Calculated properties

With HSE06+D3, we obtain for alpha-lithium gallium oxide a computed band gap of 6.24 eV. Experiment gives LiGaO2 (Pna21) an optical gap of 5.6 eV (at an unstated temperature, on a sample made by ion exchange).
With r2SCAN+rVV10, we obtain for cubic GeSb4Se8 (F-43m) a net moment of 0.00 μB per atom.